Calculated properties

Formula  Symmetry  System  Functional  Remark  Result  experiment
Sr2TiNbO6  I4/m  +1% axial strain in the [110] direction  BLYP  -  density of states within about 0.2 eV of the Fermi level 0.225 states/eV per atom  -
TiWCoCu  Pmmm  +1% axial strain in the [001] direction  OFR2  -  density of states within about 0.2 eV of the Fermi level 0.876 states/eV per atom; mean Fermi velocity 3.792 10⁵ m/s; energy relative to the unstrained cell 0.503 meV/atom; uniaxial stress, positive in tension 1.575 GPa  -
Si3C2  Cm  -  DFT-PBEsol  -  density of states within about 0.2 eV of the Fermi level 0.145 states/eV per atom  -
Ge6SiC  P3m1  -1.5% biaxial strain in the (0001) plane  GFN1-xTB (tight binding)  -  density of states within about 0.2 eV of the Fermi level 0.129 states/eV per atom; energy relative to the unstrained cell 5.134 meV/atom; mean in-plane stress, positive in tension -2.587 GPa  -
TaCo2Al  P4/mmm  -  MGGAC  -  density of states within about 0.2 eV of the Fermi level 0.635 states/eV per atom; mean Fermi velocity 4.212 10⁵ m/s  -
TaIrRhZn  I-4m2  +0.75% axial strain in the [001] direction  DFT-r2SCAN  -  density of states within about 0.2 eV of the Fermi level 0.280 states/eV per atom; mean Fermi velocity 7.405 10⁵ m/s; energy relative to the unstrained cell 0.574 meV/atom; uniaxial stress, positive in tension 1.326 GPa  -
TaRu3Co2  P-6m2  -  AM05  -  density of states within about 0.2 eV of the Fermi level 1.153 states/eV per atom; spin polarisation near the Fermi level 10.88 %; largest spin moment on one atom 0.944 μB  -
Zr2TiCu  P4/mmm  ε_biax = +3% in the (100) plane, all other strains zero  AM05  -  density of states within about 0.2 eV of the Fermi level 0.899 states/eV per atom; mean Fermi velocity 2.638 10⁵ m/s  -
NiAs-type ScTe  -  uniaxial strain ∥ [1-100]: +2%, transverse dimensions constant  HISS  -  density of states within about 0.2 eV of the Fermi level 0.448 states/eV per atom; energy relative to the unstrained cell 3.016 meV/atom; uniaxial stress, positive in tension 1.889 GPa  -
W6RuCo  Pm-3  -  HISS  -  density of states within about 0.2 eV of the Fermi level 0.598 states/eV per atom  -
TiTaCu2  Pmmm  at the lattice parameters of TiTaAl2  DFT-PBEsol  -  density of states within about 0.2 eV of the Fermi level 1.103 states/eV per atom; mean Fermi velocity 3.648 10⁵ m/s  -
SrLaAg2Si2  P-3m1  -  r2SCAN+SOC  -  density of states within about 0.2 eV of the Fermi level 0.412 states/eV per atom  -
MgZn2Al3  Cmmm  at the lattice parameters of MgZn2Ga3  DFT-r2SCAN  -  density of states within about 0.2 eV of the Fermi level 0.339 states/eV per atom  -
La2Au3Si  Pmm2  -  DFT-HSE06  -  density of states within about 0.2 eV of the Fermi level 0.447 states/eV per atom  -
RuPt  Pm-3m  -  DFT (LDA)  -  density of states within about 0.2 eV of the Fermi level 1.483 states/eV per atom; mean Fermi velocity 3.861 10⁵ m/s  -
L12 NiPt3  Pm-3m  -  DFT-HSE06  -  density of states within about 0.2 eV of the Fermi level 0.744 states/eV per atom; largest spin moment on one atom 1.328 μB  -
W2IrNi  Pmm2  -  DFT (LDA)  -  density of states within about 0.2 eV of the Fermi level 0.654 states/eV per atom; mean Fermi velocity 4.304 10⁵ m/s  -
Ta2Cu2Si2AsP  P4mm  at the lattice parameters of Zr2Cu2Si2AsP  LAK  -  density of states within about 0.2 eV of the Fermi level 0.385 states/eV per atom  -
ZrGaAl2  I4/mmm  at 5 GPa  SCAN  -  density of states within about 0.2 eV of the Fermi level 0.290 states/eV per atom; mean Fermi velocity 7.117 10⁵ m/s  -
Nb3Sb  Pm-3n  at 4 GPa  DFT (LDA)  doubtful  density of states within about 0.2 eV of the Fermi level 0.566 states/eV per atom  -
Mo2RhNi  Pmmm  -  TM  -  density of states within about 0.2 eV of the Fermi level 0.800 states/eV per atom; mean Fermi velocity 3.452 10⁵ m/s  -
MgRh2In  Fm-3m  -  AM05  -  density of states within about 0.2 eV of the Fermi level 0.344 states/eV per atom; mean Fermi velocity 6.742 10⁵ m/s  -
Ca2La2Ru  P4/mmm  -  optB88-vdW  -  density of states within about 0.2 eV of the Fermi level 0.949 states/eV per atom  -
W3Ti  Pmm2  -  r2SCAN+rVV10+SOC  doubtful  density of states within about 0.2 eV of the Fermi level 0.808 states/eV per atom  -
TaW  Cmme  -  r2SCAN+SOC  -  density of states within about 0.2 eV of the Fermi level 0.712 states/eV per atom; mean Fermi velocity 5.585 10⁵ m/s  -
cubic perovskite BaFeO3  -  -  PBEsol+U  -  density of states within about 0.2 eV of the Fermi level 0.445 states/eV per atom; spin polarisation near the Fermi level 16.28 %; largest spin moment on one atom 3.992 μB  -
VRu3B  Pm-3m  -  DFT-r2SCAN  -  density of states within about 0.2 eV of the Fermi level 0.485 states/eV per atom; Drude plasma energy (mean over directions) 3.996 eV; resistivity times mean free path, ρλ (mean over directions) 13.44 10⁻¹⁶ Ω m²  -
CeCuSi  P6_3/mmc  -  PBEsol+U  -  density of states within about 0.2 eV of the Fermi level 2.151 states/eV per atom; spin polarisation near the Fermi level 57.59 %; largest spin moment on one atom 0.584 μB  ordered moment 1.25 μB (polycrystal, for Ce, 2.5 K, neutron powder diffraction)
BaZnCd  C2/m  -  HISS  -  density of states within about 0.2 eV of the Fermi level 0.473 states/eV per atom  -
Sr2Pt2Al  Immm  -  SCAN  -  density of states within about 0.2 eV of the Fermi level 0.399 states/eV per atom  -
Ti3ReAu2  P4/mmm  -  DFT-r2SCAN  -  density of states within about 0.2 eV of the Fermi level 0.699 states/eV per atom; spin polarisation near the Fermi level 15.01 %; largest spin moment on one atom 0.917 μB  -
Sr2CuO4  I4/mmm  -  v2-sregTM  -  density of states within about 0.2 eV of the Fermi level 0.460 states/eV per atom  -